First-principles data

compound & symmetry & system & functional & remark & result & experiment \\
\hline
zinc phosphorus triselenide & R3̄, #148 & - & r2SCAN+rVV10 & - & formation energy -0.38 eV per atom & - \\
SrCaP2O7 & C2 & - & r²SCAN & - & formation energy -2.97 eV per atom & - \\
Ti3Ga & I4/mmm & - & r²SCAN & - & formation energy -0.34 eV per atom & - \\
MgGa₂Te₄ & I4̄, #82 & - & r2SCAN+rVV10 & - & computed band gap 1.75 eV & - \\
LiGeSbTe3 & Cm & - & r2SCAN+rVV10 & - & formation energy -0.34 eV per atom & - \\
KCuAu2S2 & P2/c & - & r2SCAN, of the electrons alone & - & refractive index 2.409; birefringence 0.598 & - \\
Sr₂H₂(BH₄)Br & R3m, #160 & - & HSE & - & computed band gap 4.22 eV & - \\
Li2PtH2 & Immm & - & r²SCAN & - & highest vibration at Γ, without the longitudinal shift 2118 cm⁻¹; lowest optical vibration 286 cm⁻¹; frequency of H with the other atoms held 1208 cm⁻¹ & - \\
BiScO₄ & Cmmm, #65 & - & r²SCAN & - & formation energy -2.14 eV per atom & - \\
MoTcZn & P4/mmm & no spin & r²SCAN & - & formation energy -0.01 eV per atom & - \\
PdSeO3 & C2/m & - & HSE & - & computed band gap 2.19 eV & PdSeO3 (P21/m): optical gap = 2.71 eV (nanostructure, 2 layers, UV-vis absorption) \\
thallium(I) fluoride & P4̄3m, #215 & - & rev-vdW-DF2 & - & net magnetic moment 0.00 μB per atom & - \\
Ge2HI & P3m1 & - & HSE & - & computed band gap 0.78 eV & - \\
Ba3HfS5 & P4/mmm & - & r2SCAN+rVV10 with independent particles and HSE06's gap, where absorption reaches 1 per μm & by direct transitions alone, 0.37 eV above the indirect gap & photon energy at which absorption reaches 1 per μm 1.93 eV & - \\
GaB2F7 & P1 & - & HSE & - & computed least direct gap 6.84 eV & - \\
YCd₂InS₄ & R3̄m, #166 & - & HSE & - & volume 25.8 Å³ per atom & - \\
LiTcO4 & Fd-3m & - & PBEsol, of the electrons alone & - & refractive index 1.733; birefringence 0.000 & - \\
MgHfCdB₃ & P3̄m1, #164 & - & r²SCAN & - & resistivity at 300 K 12.3 μΩ cm & - \\
CaN2 & I4/mmm & - & r2SCAN+rVV10 & - & density 2.96 g/cm³; energy above competing phases -101 meV/atom; cohesive energy 4.66 eV/atom; states at Fermi level 0.11 per eV per atom & - \\
Sn₄OSe₃ & Pmn2₁, #31 & - & HSE & - & computed least direct gap 1.11 eV & - \\
SnP2O7 & R-3 & - & G0W0@r2SCAN & - & computed excess of the least direct gap over the band gap by G0W0, before the exciton 0.31 eV & - \\
CsSbAsF₇ & P1, #1 & wavelength: 1064 & crystal optics for second-harmonic generation (r2SCAN's bands, shifted to HSE06's gap) & - & walk-off of the best phase-matched direction at 1064 nm 3.2 degrees; birefringence at 1064 nm 0.095; shortest phase-matched harmonic 256 nm & - \\
ZnAl & P63/mmc & - & r²SCAN & - & net magnetic moment 0.00 μB per atom & - \\
TlAlMo2O8 & P-3m1 & - & DD-r2SCANH with spin-orbit coupling & - & excess of the least direct gap over the band gap by DD-r2SCANH 0.08 eV & - \\
BaNb₂O₅ & Pmma, #51 & - & r²SCAN & - & density 6.50 g/cm³; cohesive energy 6.62 eV/atom; states at Fermi level 0.252 per eV per atom & - \\
La₂GaSiH₃ & Amm2, #38 & - & r²SCAN & - & net magnetic moment 0.00 μB per atom & - \\
Cs₂NaGaI₆ & Fm3̄m, #225 & - & r²SCAN & - & electronic permittivity by r2SCAN 4.15 & - \\
inverse spinel magnesium orthotitanate & Imma, #74 & - & r²SCAN & - & formation energy -3.14 eV per atom & Mg2TiO4 (Fd-3m): formation enthalpy = -2164 kJ/mol (298 K) \\
Na3AsS4 & P-421c & - & r²SCAN & - & static dielectric constant 10.3 & - \\
indium(I) tetrafluoroborate & P2₁3, #198 & - & r²SCAN & - & density 3.30 g/cm³; energy above competing phases 18 meV/atom; cohesive energy 4.73 eV/atom & - \\
strontium stannate & R3̄c, #167 & - & HSE & - & computed band gap 3.48 eV & SrSnO3 (Pnma): optical gap = 3.88 eV (298 K, direct allowed, undoped sample, UV-visible absorption) \\
Y2O2(C4O4) & C2/m & - & r2SCAN+rVV10 & - & volume 13.1 Å³ per atom & - \\